DFT results

PBEsol gives the rubidium gold selenide RbAuSe (space group Cmcm) ((001) biaxial strain, ε = +1%) a volume of 32 Å³ per atom. Experiment gives unstrained RbAuSe (Cmcm) a volume of 31.76 Å³/atom (diffraction).
r2SCAN+rVV10 predicts that Na2OsCl6 (space group R-3) has a lattice constant a of 6.672 Å, a density of 3.533 g/cm³, a mean distance to the nearest neighbour of 2.438 Å, a shortest distance from Os to its first shell of neighbours of 2.344 Å and a longest distance from Os to its first shell of neighbours of 2.344 Å.